{"formula": "Ba2Cu3AgO4", "sg": "C2/m", "case": "+2% uniaxial strain along [010]", "xc": "DD-RSH-CAM+SOC", "theoretical band gap E_g [eV]": 3.56}
{"formula": "orthorhombic AuKCsP", "sg": "Ama2, orthorhombic", "xc": "PBEsol", "theoretical band gap E_g [eV]": 1.03}
{"formula": "tetragonal AuKS2", "sg": "P4/mbm, tetragonal", "xc": "DSH", "theoretical band gap E_g [eV]": 2.55}
{"formula": "rhombohedral Zr3HfI8", "sg": "R3m, rhombohedral", "xc": "DD-PBE0", "theoretical band gap E_g [eV]": 0.89}
{"formula": "tetragonal ZnRb2GeS4", "sg": "I-42m, tetragonal", "case": "on the lattice of Rb2ZnGeSe4", "xc": "PBEsol", "theoretical band gap E_g [eV]": 2.41}
{"formula": "monoclinic Hg2CdZnSeS2Te", "sg": "Pm, monoclinic", "xc": "HSE06", "theoretical band gap E_g [eV]": 0.54}
{"formula": "orthorhombic WTa2Si6", "sg": "C222, orthorhombic", "xc": "r2SCAN", "theoretical band gap E_g [eV]": 0.00}
{"formula": "tetragonal Al2BP2As", "sg": "I-4m2, tetragonal", "case": "-1% uniaxial strain along [100]", "xc": "TASK", "theoretical band gap E_g [eV]": 1.30}
{"formula": "triclinic MoN2F4", "sg": "P-1, triclinic", "xc": "rVV10", "remark": "doubtful: the gap is so narrow that the bands may be crossed or inverted", "theoretical band gap E_g [eV]": 0.08}
{"formula": "monoclinic Ag2La2O5", "sg": "C2/m, monoclinic", "case": "-4.5% biaxial strain in the (100) plane", "xc": "PBEsol", "theoretical band gap E_g [eV]": 0.00}
{"formula": "orthorhombic Sn3PbTe3Se", "sg": "Amm2, orthorhombic", "xc": "WC", "theoretical band gap E_g [eV]": 0.00}
{"formula": "RbK4AuAs2", "sg": "R-3m", "case": "on the lattice of RbK4AuSb2", "xc": "r2SCAN", "theoretical band gap E_g [eV]": 0.64}
{"formula": "CdZn4S5", "sg": "R3m", "experiment": "CdZn4S5 (alloy, F-43m): band gap = 3.25 eV (film, 190 nm, optical absorption)", "xc": "HSE06", "theoretical band gap E_g [eV]": 2.70}
{"formula": "RuO2", "sg": "P42/mnm", "case": "-2.25% biaxial strain in the (001) plane, other dimensions held", "experiment": "unstrained RuO2 (P42/mnm): band gap = 0 eV (a metal, no gap)", "xc": "HSE06", "theoretical band gap E_g [eV]": 0.00}
{"formula": "trigonal Cu2V4CN", "sg": "P-3m1, trigonal", "xc": "r2SCAN", "theoretical band gap E_g [eV]": 0.00}
{"formula": "InGa3Te3S", "sg": "P3m1", "case": "at 1.5 GPa", "xc": "HSE06+D3", "theoretical band gap E_g [eV]": 1.07}
{"formula": "trigonal InSi2HS", "sg": "P3m1, trigonal", "xc": "HSE06", "theoretical band gap E_g [eV]": 2.58}
{"formula": "HfVB2", "sg": "Amm2", "xc": "WC", "theoretical band gap E_g [eV]": 0.00}
{"formula": "rhombohedral Al2GaGe", "sg": "R3m, rhombohedral", "xc": "HISS", "theoretical band gap E_g [eV]": 0.00}
{"formula": "tetragonal Cd4STe3", "sg": "I-42m, tetragonal", "xc": "AM05", "theoretical band gap E_g [eV]": 0.68}
{"formula": "CaLaAuIn", "sg": "F-43m", "xc": "SOGGA", "theoretical band gap E_g [eV]": 0.00}
{"formula": "rhombohedral NaIF6", "sg": "R-3, rhombohedral", "xc": "PBEsol", "theoretical band gap E_g [eV]": 3.82}
{"formula": "cubic BeTe", "sg": "F-43m, cubic", "case": "-0.75% uniaxial strain along [001]", "experiment": "unstrained BeTe (F-43m): band gap = 2.8 eV", "xc": "N12-SX", "theoretical band gap E_g [eV]": 2.65}
{"formula": "tetragonal NbTlNa2O4", "sg": "I-42m, tetragonal", "case": "-3% biaxial strain in the (001) plane", "xc": "PBEsol0", "theoretical band gap E_g [eV]": 5.03}